First-principles data

Q: What does r2SCAN+rVV10 give for a (2 2 1)-oriented surface of cubic ScRh₃ (space group Pm-3m, cubic)?
A: The work function is 4.21 eV.

Task: estimate the r2SCAN+rVV10 result for orthorhombic Ba₃Sb₂O (space group Pbam, orthorhombic).
Answer: bulk modulus 35 GPa

Q: What does the study of doping limits (r2SCAN+rVV10, against HSE06's band edges) give for monoclinic Tl₂CdBr₈ (space group C2/m, monoclinic)?
A: The n-type doping limit below the conduction-band bottom is 0.15 eV and the p-type doping limit above the valence-band top is 1.10 eV.

Task: estimate the BEEF-vdW, on RPBE's structures result for a (10-10)-oriented surface of Zr₂InN MAX phase.
Answer: adsorption energy of CO by BEEF-vdW -1.30 eV

Q: What does DFT-r2SCAN give for a (01-12)-oriented surface of rhombohedral Li₂Mg₂Cu (space group R-3m, rhombohedral) (remark: on (01−12), nearest to Cu and Li)?
A: The barrier to splitting gaseous H2 in r2SCAN is 0.443 eV and the transition-state energy for splitting H2 in r2SCAN is 0.44 eV.

Task: estimate the r2SCAN+rVV10 result for a nitrogen interstitial defect in tetragonal GaGe₂Sb (space group I-42d, tetragonal).
Answer: volume that one added N atom takes up 7.4 Å³ and change of the cell's net moment with one N atom added 0.00 μB

Q: What does the study of a defect (r2SCAN+rVV10, against HSE06's band edges) give for Au on Zn's site in ZnTe (space group P6422)?
A: The defect's formation energy in mid-gap, under the growth that favours it is 0.29 eV.

In the lab, Zr3N4 (I-43d) shows a volume of 10.94 Å³/atom (diffraction).
Task: estimate the DFT-r2SCAN result for c-Zr₃N₄.
Answer: volume 11.1 Å³/atom